- B1 C1 Fe1 Y1 in P4mm, tetragonal: MACE-MPA-0 (machine-learned potential) volume 12.2 Å³ per atom
- C1 N1 Nb1 Ta1 in R3m, rhombohedral, under biaxial strain of -2% in the (10-10) plane: DFT-PBEsol volume 10.6 Å³ per atom
- Ca3Hf3Al2C2 in P-4m2: MACE-MPA-0 (machine-learned potential) volume 20.3 Å³ per atom
- C2 Hf1 Ti1 in P4/mmm, tetragonal: DFT (LDA) volume 11.0 Å³ per atom
- Ge2BiSbTe5 in R3m: rev-vdW-DF2 volume 31.3 Å³ per atom
- PbBi in C2/m: DFT-PBE volume 35.0 Å³ per atom
- orthorhombic barium titanate, uniaxially strained by +3% along [010]: SCAN volume 13.4 Å³ per atom [experiment: unstrained BaTiO3 (Amm2): volume 12.85 Å³/atom (diffraction)]
- Ge1 Rb4 S4 in P-43m, cubic, under biaxial strain of -3% in the (001) plane: SevenNet-0 (machine-learned potential) volume 33.3 Å³ per atom
- molybdenum sulfide selenide in P-6m2, hexagonal: PBE+D3(BJ) volume 18.4 Å³ per atom
- Ti3P-type Nb3Si in P42/n: CHGNet 0.3.0 (machine-learned potential) volume 17.2 Å³ per atom [experiment: volume 16.95 Å³/atom (diffraction)]
- Al2 As3 Ga3 N2 in R3m, rhombohedral, uniaxially strained by -1.5% along [0001]: DFT-PBE volume 18.2 Å³ per atom
- O4 Ti1 V1 in P-421m, tetragonal: DFT-PBEsol volume 10.0 Å³ per atom
- WZrGe2 in P4/mmm, at 5 GPa: MACE-MPA-0 (machine-learned potential) volume 16.8 Å³ per atom
- S7 Se1 Sn2 W2 in P3m1, trigonal: PBE+D3(BJ) volume 19.8 Å³ per atom
- Cd2 S3 Se2 Zn3 in R3m, rhombohedral: DFT (r2SCAN) volume 23.1 Å³ per atom
- Pb1 Si3 Sn6 in Cm, monoclinic: DFT-PBEsol volume 30.3 Å³ per atom